Calculated properties

| crystal | symmetry | case | expt. | method | remark | calculated band-gap energy [eV] |
|---|---|---|---|---|---|---|
| Pb2(VO)3(SeO3)5 | Pnma | after r2SCAN+U structural relaxation | Pb2(VO)3(SeO3)5 (orthorhombic): band gap 3.14 eV | r²SCAN0 | - | 5.1 |
| B1 sodium chloride | - | structure relaxed at the r²SCAN level | band gap 8.5 eV | r²SCAN0 | - | 7.7 |
| NaBaP3O9 | P212121 | - | - | r²SCANh | - | 7.3 |
| kesterite Cu2ZnGeS4 | I-4 | on the r2SCAN structure | band gap 2.25 eV (single crystal, spectroscopic ellipsometry at room temperature) | r²SCAN0 | - | 2.8 |
| xenotime yttrium phosphate | I41/amd | - | optical gap 8.55 eV (powder, 7 K, exciton peak in VUV luminescence excitation spectrum) | r²SCAN0 | - | 9.1 |
| BaEr2CuO5 | Pnma | - | - | HSE06+D3 | 4f levels left out | 3.8 |
| K2Au2SnS4 | P-1 | on the r2SCAN+rVV10 structure | band gap 2.75 eV (triclinic) | LC-ωPBE | - | 7.5 |
| Ta3N5 | Cmcm | - | - | B3LYP | - | 2.6 |
| monoclinic zinc diarsenide | - | structure relaxed at the r²SCAN level | band gap 0.9 eV (298 K) | G₀W₀@PBE | - | 0.8 |
| geikielite (MgTiO3) | R-3 | - | band gap 3.7 eV (298 K) | HSE06 | - | 5.4 |
| B3 aluminum phosphide | - | structure relaxed at the r²SCAN level | band gap 2.42 eV (zincblende, 300 K, indirect) | DD-r²SCANH | - | 2.6 |
| BiTeCl | P63mc | - | band gap 0.77 eV (an absorption edge that doping may raise slightly, at 5 K, by infrared transmission, on thin flakes) | PBE0 | - | 2.7 |
| CdI2-type titanium ditelluride | - | - | band gap 0 eV (metallic, no gap) | B3LYP | it relaxed far from the starting structure | 0.0 |
| Dy2S3 | Pnma | - | band gap 1.77 eV (orthorhombic) | HSEsol | 4f levels left out | 1.3 |
| Li2SO4·H2O | P21 | structure relaxed at the r²SCAN level | - | HISS | - | 8.8 |
| wolframite-type magnesium tungstate | P2/c | - | band gap 4.06 eV (wolframite, monoclinic) | HSEsol | - | 5.0 |
| silver orthoperiodate | R-3c | - | band gap 1.4 eV (optical) | LDA | - | 0.1 |
| VMoO5 | P4/n | - | optical gap 0.9 eV (direct allowed extrapolation, lower of two edges, photoacoustic spectroscopy) | r²SCAN+D3 | D3 may have made this false | 1.2 |
| vysotskite (PdS) | P42/m | - | band gap 1.6 eV (approximate, n-type) | HSE06 | - | 0.9 |
| monoclinic NiP2 | C2/c | on the r2SCAN structure | optical gap 0.73 eV (300 K, direct) | DD-r²SCANH | - | 0.8 |
| Na2Be4(B2O5)(BO3)2 | P1 | structure relaxed at the r²SCAN level | - | G₀W₀@r²SCAN | - | 8.6 |
| CsSc(SeO3)2 | Pnma | structure relaxed at the r²SCAN level | optical gap 5.2 eV (298 K, UV-vis diffuse reflectance) | G₀W₀@PBE | - | 7.0 |
| β-gallium oxide | - | structure relaxed at the r²SCAN level | band gap 4.85 eV (β) | G₀W₀@r²SCAN | - | 4.8 |
| trigonal selenium | - | - | band gap 1.8 eV (0 K) | r²SCAN0 | - | 3.1 |
| HgCdSBr | Cmmm | - | HgCdSBr (orthorhombic): band gap 2.41 eV | vdW-DF2 | - | 0.0 |
| 3R-cuprous chromite | - | - | band gap 3.2 eV | MS2 | - | 1.9 |
| chalcopyrite silver aluminum telluride | - | structure from r2SCAN with the rVV10 vdW correction | band gap 2.27 eV | mTASK | - | 2.8 |
| wolframite indium tantalate | P2/c | structure relaxed at the r²SCAN level | - | HSE06 | - | 5.3 |
| Ba3InS4Cl | I4/mcm | structure from r2SCAN with the rVV10 vdW correction | - | DD-r²SCANH with spin-orbit coupling | - | 4.6 |
| K3NaSn3Se8 | P4/nbm | - | K3NaSn3Se8 (tetragonal): band gap 2.2 eV | r²SCAN0 | - | 3.4 |
| BGSe | Pc | structure from r2SCAN with the rVV10 vdW correction | band gap 2.64 eV | CAM-B3LYP | - | 5.1 |
| alpha-MgH2 | P42/mnm | on the r2SCAN structure | - | DD-RSH-CAM | - | 6.1 |